Simulation summary

We ran PBE on willemite-II silicon nitride (I-43d, No. 220) and found that its crystallographic density D_x is 3.380 g/cm^3, its mean nearest-neighbour distance is 1.761 Å, its a is 6.508 Å and its average distance from the Si site to its 4 nearest neighbors is 1.761 Å. In experiments on Si3N4 (P63/m), the density is 3.2 g/cm³ (ceramic, hot-pressed, >95% Si3N4).
When ordered ZnS0.25Se0.5Te0.25 (Pm, No. 6) is calculated with PBE, the crystallographic density D_x is 4.980 g/cm^3, the mean nearest-neighbour distance is 2.445 Å, the a is 6.693 Å, the b is 4.085 Å, the c-axis length is 7.063 Å and the β (conventional cell) is 90.01 deg.
When CsCl-type CdLa is calculated with r2SCAN, the crystallographic density D_x is 6.862 g/cm^3, the mean nearest-neighbour distance is 3.406 Å, the a is 3.933 Å and the average distance from the Cd site to its 8 nearest neighbors is 3.406 Å. Experimentally, it has a = 3.9 Å (B2 (CsCl type)).
We ran PBE on Se4SiZr (Cmmm, No. 65) and found that its crystallographic density D_x is 5.013 g/cm^3, its mean nearest-neighbour distance is 2.528 Å, its a is 8.740 Å, its b is 8.947 Å, its c-axis length is 3.687 Å and its mean first-shell distance ⟨R⟩ for the Se site is 2.498 Å.
When Ga2LaO6Sc (P4/mmm, No. 123) is calculated with PBE, the crystallographic density D_x is 6.095 g/cm^3, the mean nearest-neighbour distance is 2.069 Å, the a is 3.854 Å, the c-axis length is 7.690 Å and the average distance from the Sc site to its 12 nearest neighbors is 2.685 Å.
We ran PBEsol on gamma-germanium nitride and found that its crystallographic density D_x is 6.522 g/cm^3, its mean nearest-neighbour distance is 1.925 Å, its a is 8.232 Å and its mean first-shell distance ⟨R⟩ for the Ge site is 1.970 Å. Experimentally, Ge3N4 (Fd-3m) has a density of 6.57 g/cm³ (γ, spinel) and a = 8.213 Å (γ, spinel).
We ran PBEsol on HgPbTe2 (P3m1, No. 156) and found that its crystallographic density D_x is 6.916 g/cm^3, its mean nearest-neighbour distance is 2.887 Å, its a is 4.585 Å, its c-axis length is 8.745 Å and its average distance from the Pb site to its 4 nearest neighbors is 3.145 Å.
We ran PBE on B20 CoGe (P213) and found that its crystallographic density D_x is 8.755 g/cm^3, its mean nearest-neighbour distance is 2.383 Å, its a is 4.639 Å and its average distance from the Ge site to its 13 nearest neighbors is 2.669 Å. Experimentally, it has a = 4.637 Å (cubic B20 (FeSi type), powder, earlier published value). Experimentally, CoGe (Ni3Sn4 type, C2/m) has a density of 8.24 g/cm³ (pycnometric).
When cubic perovskite SRO is calculated with LDA, the crystallographic density D_x is 6.766 g/cm^3, the mean nearest-neighbour distance is 2.097 Å, the a is 3.873 Å and the shortest Ru–X distance (X any atom) is 1.936 Å. In the lab, SrRuO3 (orthorhombic, Pnma) shows a density of 6.484 g/cm³.
When BaInSi2Zr (Cmmm, No. 65) is calculated with PBE, the crystallographic density D_x is 5.361 g/cm^3, the mean nearest-neighbour distance is 2.785 Å, the a is 10.91 Å, the b is 11.59 Å, the c-axis length is 3.916 Å and the average distance from the Zr site to its 6 nearest neighbors is 2.822 Å.
We ran rev-vdW-DF2 on ordered Sn0.25Ge0.75Br2 (P-6m2, No. 187) and found that its crystallographic density D_x is 4.129 g/cm^3, its mean nearest-neighbour distance is 2.902 Å, its a is 3.922 Å, its c-axis length is 29.46 Å and its average distance from the Br site to its 3 nearest neighbors is 2.902 Å.
When CsCl-type GdZn is calculated with LDA, the crystallographic density D_x is 8.680 g/cm^3, the mean nearest-neighbour distance is 3.024 Å, the a is 3.492 Å and the average distance from the Zn site to its 8 nearest neighbors is 3.024 Å. Experiment gives it a density of 7.923 g/cm³ (CsCl type, powder, 302 K, X-ray diffraction) and a = 3.602 Å (CsCl type).
We ran PBEsol on ordered In0.5Al0.5As0.375Sb0.625 (Pmm2, No. 25) and found that its crystallographic density D_x is 4.965 g/cm^3, its mean nearest-neighbour distance is 2.625 Å, its a is 4.359 Å, its b is 4.371 Å, its c-axis length is 24.59 Å and its average distance from the Al site to its 4 nearest neighbors is 2.609 Å.
When Al3BiO6 (R3, No. 146) is calculated with PBEsol, the crystallographic density D_x is 6.364 g/cm^3, the mean nearest-neighbour distance is 1.931 Å, the a is 5.100 Å, the c-axis length is 13.41 Å and the average distance from the Bi site to its 6 nearest neighbors is 2.377 Å.
We ran r2SCAN on Al5W (P6_322, No. 182) and found that its crystallographic density D_x is 5.854 g/cm^3, its mean nearest-neighbour distance is 2.736 Å, its a is 4.863 Å, its c-axis length is 8.829 Å and its average distance from the W site to its 12 nearest neighbors is 2.770 Å. Measurements on Al5W (δ, hexagonal MoAl5-type) find a density of 5.71 g/cm³ (X-ray).
We ran PBEsol on ordered In0.4Al0.6N (R-3m, No. 166) and found that its crystallographic density D_x is 6.325 g/cm^3, its mean nearest-neighbour distance is 2.129 Å, its a is 3.031 Å, its c-axis length is 37.66 Å and its average distance from the Al site to its 6 nearest neighbors is 2.088 Å.